DFT results

Q: What does DFT (r2SCAN) give for LiYbNb2O6F (#119)?
A: The ħω_p is 1.63 eV, the RMS Fermi velocity is 1.32 ×10⁵ m/s, the ρλ is 63.1 ×10⁻¹⁶ Ω m², the plasma frequency along the direction where it is lowest is 0.10 eV, the ω_p,max is 1.99 eV and the figure of merit ρλ along the optimal transport axis is 42.5 ×10⁻¹⁶ Ω m².

Q: What does r2SCAN+rVV10 give for C16H23N3O5 (P1)?
A: The cell volume per atom is 8.4 Å^3/atom.
Experimentally, it has a volume of 8.88 Å³/atom (120 K, diffraction).

Q: What does DFT (r2SCAN) give for Sc6RuIn5 (Cmmm)?
A: The per-atom electron population of the occupied Sc(3d) states is 1.9, the occupied Sc 3d band center relative to the Fermi level is -1.90 eV, the per-atom electron population of the occupied Ru(4d) states is 7.4, the occupied Ru 4d band center relative to the Fermi level is -2.27 eV, the per-atom electron population of the occupied In(5s) states is 1.2 and the occupied In 5s band center relative to the Fermi level is -6.27 eV.

Task: estimate the r2SCAN+rVV10 result for defect chalcopyrite cadmium gallium telluride.
Answer: occupied Te 5s band center relative to the valence band maximum -10.79 eV, per-atom electron population of the occupied Te(5p) states 4.4 and occupied Te 5p band center relative to the valence band maximum -2.20 eV